chalcopyrite-type ZnSnSb2: calculated and measured properties

### Longitudinal speed of sound
| source | value | notes |
|---|---|---|
| GAM | 3.463 km/s | calculated |
| r2SCAN+rVV10 | 3.89 km/s | calculated |
| WC | 3.753 km/s | calculated |
| PBE | 3.622 km/s | calculated |
| MACE-MPA-0 (machine-learned potential) | 3.461 km/s | calculated |
| PET-MAD-S 1.6 (machine-learned potential) | 3.688 km/s | calculated |
| LDA | 3.826 km/s | calculated |
| PBEsol | 3.714 km/s | calculated |
| PET-OMAD-S (machine-learned potential) | 3.52 km/s | calculated |
| measured | 4.03 km/s | corrected for porosity, at room temperature, by ultrasonic pulse echo, on a sintered polycrystal of 85% density |

### Debye temperature
| source | value | notes |
|---|---|---|
| GAM | 207.1 K | calculated |
| LDA | 227.6 K | calculated |
| MACE-MPA-0 (machine-learned potential) | 179.4 K | calculated |
| PBEsol | 214.9 K | calculated |
| PET-MAD-S 1.6 (machine-learned potential) | 217.4 K | calculated |
| WC | 211.9 K | calculated |
| PBE | 211.5 K | calculated |
| r2SCAN+rVV10 | 230 K | calculated |
| PET-OMAD-S (machine-learned potential) | 199.8 K | calculated |
| measured | 243 K | polycrystal, from elastic constants, from pulse-echo speeds of sound extrapolated to zero porosity |

### Lattice thermal conductivity at 300 K
| source | value | notes |
|---|---|---|
| r2SCAN+rVV10 | 12 W/(m K) | calculated |
| PET-OMat-S+D3(BJ) (machine-learned potential) | 8.97 W/(m K) | calculated |
| Boltzmann equation in r2SCAN+rVV10 | 12.4 W/(m K) | calculated |
| Boltzmann equation in r2SCAN | 12.42 W/(m K) | calculated |
| PBEsol | 10.3 W/(m K) | calculated |
| r2SCAN | 12.68 W/(m K) | calculated |
| measured | 4.1 W/(m K) | thermal conductivity, polycrystal, 85% dense, 295 K, less the electrons' part, laser flash |